We ran HSE06 on Ti8Mn3Ag (P4/mmm) and found that its volume is 15.2 Å³ per atom. We ran PET-MAD-S 1.6+D3(BJ) (machine-learned potential) on demicheleite-(Cl) (BiSCl) (Pnma) and found that its volume is 25.7 Å³ per atom. Experimentally, BiSCl (Pnma) has a volume of 25.79 Å³/atom (diffraction).